Calculations on Zr4Co2N (space group Fd-3m, #227) with r²SCAN yield an atomic volume of 16 Å³/atom.
With r²SCAN, we obtain for ordered ZnTe0.8Se0.2 (space group I-4, #82) an atomic volume of 27 Å³/atom.
Calculations on As2Se (space group P-3m1) with r2SCAN+D4 yield an atomic volume of 23 Å³/atom.
With r²SCAN, we obtain for Zr3Au2Al (space group Fd-3m, #227) an atomic volume of 20 Å³/atom.
Calculations on HgAsP (space group P3m1, #156) with optB86b-vdW yield an atomic volume of 25 Å³/atom.
Calculations on Y3PtO (space group Cmcm, #63) with r²SCAN yield an atomic volume of 21 Å³/atom.
With r²SCAN, we obtain for Fe2NiAl (space group F-43m) an atomic volume of 12 Å³/atom.
Calculations on rutile SnO2 (space group P42/mnm) with r2SCAN+rVV10 yield an atomic volume of 12 Å³/atom. Experiment gives SnO2 (P42/mnm) a volume of 11.91 Å³/atom (diffraction).
Calculations on Ca3Hf2O7 (space group Cmc21) with r²SCAN yield an atomic volume of 13 Å³/atom.
With r²SCAN, we obtain for ullmannite-type PdSbS an atomic volume of 20 Å³/atom.
Calculations on 3C-silicon carbide with r2SCAN+rVV10 yield an atomic volume of 10 Å³/atom. Experimentally, SiC (F-43m) has a volume of 10.35 Å³/atom (diffraction).
Calculations on Cu3In2GaTe6 (space group C2, #5) with HSE06 yield an atomic volume of 30 Å³/atom.
Calculations on Sc5SiSe5 (space group Cm) with r²SCAN yield an atomic volume of 22 Å³/atom.
With r2SCAN+rVV10, we obtain for CuAu2SbTe4 (space group I-42m, #121) an atomic volume of 30 Å³/atom.
With r²SCAN, we obtain for NdPdBi (space group F-43m) an atomic volume of 26 Å³/atom.
With r²SCAN, we obtain for Th4N (space group Pm-3m, #221) an atomic volume of 26 Å³/atom.
Calculations on Tb2SbN (space group P4/nmm) with r2SCAN+rVV10 yield an atomic volume of 23 Å³/atom.
Calculations on Rb2Te2 (space group Pbam, #55) with HSEsol yield an atomic volume of 38 Å³/atom.
Calculations on Al6IrO12 (space group R-3, #148) with r²SCAN yield an atomic volume of 9 Å³/atom.
With r²SCAN, we obtain for Pd2HfIn (space group Fm-3m, #225) an atomic volume of 18 Å³/atom.
With r2SCAN+rVV10, we obtain for Dy3SnSe2 (space group Immm, #71) an atomic volume of 25 Å³/atom.
With r²SCAN, we obtain for Ag6ZnIn2 (space group P42/mnm) an atomic volume of 18 Å³/atom.
Calculations on ScNb2O6 (space group P21/c) with r2SCAN+rVV10 yield an atomic volume of 12 Å³/atom.
With r²SCAN, we obtain for La2WN3 (space group Immm, #71) an atomic volume of 16 Å³/atom.